Simulation summary

[DFT (PBEsol)] cubic PtSiTi (F-43m, cubic), Mn-for-Ti substitution, 12.5% Mn: cell spin magnetic moment = 3 μ_B, highest spin moment of any atom = 3.330 μ_B
[DFT (PBEsol)] Si3GeSn2 (I-4m2), (100) surface, 6.2 Å film, hydrogen-capped: excess energy per unit surface area vs. the bulk and free H2 molecules = 0.265 J m⁻²
[DFT (PBEsol)] vacancy-ordered double perovskite Br6Rb2Sn (Fm-3m, cubic): Δn (ne − no) = 0.000
[DFT (PBEsol)] Ru2Pt2NiAl5 (P4mm), (110) surface, 6.5 Å film (remark: doubtful: it includes the strain energy of another functional's geometry): surface energy = 1.96 J m⁻²
[DFT (PBEsol)] Ge3Si11 (R3m): unit cell dimension a = 3.878 Å, unit-cell parameter c = 66.42 Å
[DFT (PBE)] zincblende SZn(110) surface, 5.8 Å film: E_vac − E_CBM = 3.60 eV [lab value: electron affinity 3.8 eV ((110) face, photoemission ionisation energy minus band gap)]
[DFT (PBE)] zinc-blende MgSe (F-43m), (110) surface, 4.2 Å film: calculated band gap = 3.12 eV [lab value: bulk MgSe (zincblende, F-43m): band gap 4.0 eV]
[WC] rutile O2W(100) surface (P4_2/mnm, tetragonal), 10.0 Å film (remark: doubtful: it includes the strain energy of another functional's geometry): surface energy = 1.69 J m⁻²
[DFT (r2SCAN)] orthorhombic InMg6Zn5 (Imm2, orthorhombic): V/N = 19.3 Å³ per atom
[SCAN] monoclinic C3HfTa2 (P2/m, monoclinic): density of states N(E) averaged over approximately EF ± 0.4 eV = 0.269 states/eV per atom
[CHGNet 0.3.0 (machine-learned potential)] monoclinic MgO6V2(110) surface (C2/m, monoclinic), 13.0 Å film: surface energy = 0.36 J m⁻²
[PBE+D3(BJ)] trigonal ordered SnS1.25Se0.75 (P3m1, trigonal), neutral Se on the Sn site (site 2 of 4), 36-atom cell, from the pure elements: E_form = 1.73 eV